At the revPBE level, rutile WO<sub>2</sub> [P4<sub>2</sub>/mnm] shows a cell volume per atom of 11.4 Å^3/atom. When WO2 (P21/c) is measured, the volume is 11.09 Å³/atom (diffraction).
At the PET-OMat-S+D3(BJ) (machine-learned potential) level, AlGa<sub>5</sub>N<sub>6</sub> [P3m1] (-0.5% (0001) biaxial strain) shows a cell volume per atom of 11.2 Å^3/atom.
At the revPBE level, Co [Fm-3m] shows a cell volume per atom of 11.1 Å^3/atom. In the lab, it shows a volume of 11.17 Å³/atom (diffraction).
At the GGA-PBE level, AgIn<sub>2</sub>Sr [P4/mmm] (+3% [100] uniaxial strain) shows a cell volume per atom of 27.2 Å^3/atom.
At the rev-vdW-DF2 level, H2SeO3 [P1] (at 6 GPa) shows a cell volume per atom of 9.0 Å^3/atom.
According to MACE-MPA-0 (machine-learned potential), NiPdPt<sub>2</sub>Co<sub>2</sub> [C2/m] (-1% (001) biaxial strain) has a cell volume per atom of 13.3 Å^3/atom.
According to PET-OMAD-S+D3(BJ) (machine-learned potential), ordered LiGa<sub>0.5</sub>Al<sub>0.5</sub>O<sub>2</sub> [C2/m] has a cell volume per atom of 8.2 Å^3/atom.
At the PET-OMAD-S (machine-learned potential) level, Ni<sub>3</sub>Zr<sub>3</sub>Sb<sub>4</sub> [I-43d] shows a cell volume per atom of 18.3 Å^3/atom. As measured, it has a volume of 18.60 Å³/atom (295 K, diffraction).
At the GGA-PBEsol level, MgO [R-3m] shows a cell volume per atom of 9.5 Å^3/atom. When MgO (Fm-3m) is measured, the volume is 9.34 Å³/atom (300 K, diffraction).
At the PET-OMat-S (machine-learned potential) level, ZrSeS [Imma] shows a cell volume per atom of 25.3 Å^3/atom.
According to PET-OMAD-S (machine-learned potential), Al<sub>3</sub>Nb<sub>2</sub>Zr<sub>3</sub> [P6<sub>3</sub>/mcm] has a cell volume per atom of 18.8 Å^3/atom.
According to rVV10, SnSrO<sub>2</sub> [Cmc2<sub>1</sub>] has a cell volume per atom of 17.6 Å^3/atom.
At the GGA-PBE level, zinc-blende MgTe shows a cell volume per atom of 34.5 Å^3/atom. When MgTe (P63mc) is measured, the volume is 32.42 Å³/atom (diffraction).
At the r²SCAN level, HfPbBa<sub>2</sub>O<sub>6</sub> [P4/mmm] shows a cell volume per atom of 15.1 Å^3/atom.
According to CHGNet 0.3.0+D3(BJ) (machine-learned potential), Bi<sub>2</sub>Te<sub>2</sub>S [R-3m] has a cell volume per atom of 30.4 Å^3/atom. As measured, it has a volume of 32.48 Å³/atom (diffraction).
According to SevenNet-0 (machine-learned potential), CrFePtAu [Pmm2] has a cell volume per atom of 14.6 Å^3/atom.
According to MACE-MPA-0 (machine-learned potential), orthorhombic K<sub>3</sub>SbS<sub>4</sub> (-1% (001) biaxial strain) has a cell volume per atom of 30.8 Å^3/atom. Measurements on unstrained K3SbS4 (Cmc21) find a volume of 29.12 Å³/atom (diffraction).
At the GGA-PBEsol level, hexagonal YSi<sub>2</sub> shows a cell volume per atom of 18.6 Å^3/atom. In the lab, YSi2 (P6/mmm) shows a volume of 17.53 Å³/atom (diffraction).
According to SevenNet-l3i5+D3(BJ) (machine-learned potential), HgCdSeTe [R3m] has a cell volume per atom of 32.0 Å^3/atom.
At the r²SCAN level, orthorhombic PtSi [Pnma] shows a cell volume per atom of 15.1 Å^3/atom. In experiments on it, the volume is 14.95 Å³/atom (diffraction).
At the r²SCAN level, RuSi [P6<sub>3</sub>/mmc] (external pressure of 4.5 GPa) shows a cell volume per atom of 13.9 Å^3/atom.
At the GGA-PBE level, Ga3PAs2 [Imm2] shows a cell volume per atom of 22.7 Å^3/atom.
According to GGA-PBE, ZrO2 [P42/nmc] has a cell volume per atom of 11.6 Å^3/atom. Experiment gives it a volume of 11.13 Å³/atom (diffraction).
According to PET-OMat-S (machine-learned potential), CoFe<sub>3</sub> [P4/mmm] has a cell volume per atom of 11.5 Å^3/atom.
At the BLYP level, AlCoAg<sub>2</sub> [P3m1] (external pressure of 2.5 GPa) shows a cell volume per atom of 16.1 Å^3/atom.
At the rigid-ion Morse (force field) level, ordered Ba<sub>0.5</sub>Sr<sub>0.5</sub>TiO<sub>3</sub> [P4/mmm] shows a cell volume per atom of 12.4 Å^3/atom.
According to GGA-PBE, MoTi [Cmmm] (+1% [010] uniaxial strain) has a cell volume per atom of 16.0 Å^3/atom.
At the GGA-PBEsol level, TlCo<sub>2</sub>Se<sub>2</sub> [I4/mmm] shows a cell volume per atom of 18.8 Å^3/atom. In experiments on it, the volume is 19.73 Å³/atom (diffraction).
According to revPBE, Cu<sub>2</sub>NF [P-4m2] has a cell volume per atom of 12.5 Å^3/atom.
According to r²SCAN, Sr3HfSn2O9 [P4/mmm] has a cell volume per atom of 13.6 Å^3/atom.
According to PET-OMAD-S (machine-learned potential), AlZn [R-3m] (+1% (0001) biaxial strain) has a cell volume per atom of 15.4 Å^3/atom.
At the GGA-PBEsol level, cubic perovskite CsCaCl3 [Pm-3m] (+3% biaxial strain in the (110) plane) shows a cell volume per atom of 31.9 Å^3/atom.